Simulation summary

formula  space group  system  measured  theory  remark  result
wurtzite BeS  P6_3mc, no. 186  +1.5% biaxial strain parallel to (11-20), zero out-of-plane strain  -  r²SCAN  -  mean distance to the nearest neighbour 2.124 Å; shortest distance from Be to its first shell of neighbours 2.124 Å; longest distance from Be to its first shell of neighbours 2.149 Å
PbSnSSe  R-3m, no. 166  -  -  HSE  -  calculated band gap 0.2 eV
BeZn2STe2  P6_3mc, no. 186  -  -  PET-OMAD-S (machine-learned potential)  -  elastic constant C44 24.92 GPa; Poisson's ratio (Hill average) 0.281; longitudinal speed of sound in a polycrystal 4.379 km/s; transverse speed of sound in a polycrystal 2.418 km/s; elastic Debye temperature 281.8 K
CsRbNa2Ti2O6  Amm2, no. 38  -  -  DFT-LDA  -  volume 15 Å³/atom
hcp Sc  -  -  volume = 25.00 Å³/atom (diffraction)  TM  -  volume 24 Å³/atom
TiAl2Si  I4/mmm  on the lattice of ZrAl2Si  -  HSE  without LO-TO splitting  highest zone-center phonon frequency 331 cm-1
NaH3N3C3O3Cl  R3m, no. 160  biaxially strained by -1.5% in the (0001) plane  -  GW (G₀W₀@HSE06)  -  calculated smallest direct gap 8.968 eV
Ca2SrCl6  P-62m, no. 189  with the lattice vectors of Ca2SrBr6  -  HSE  -  lowest optical phonon at the zone centre (negative if imaginary) -113.2 cm⁻¹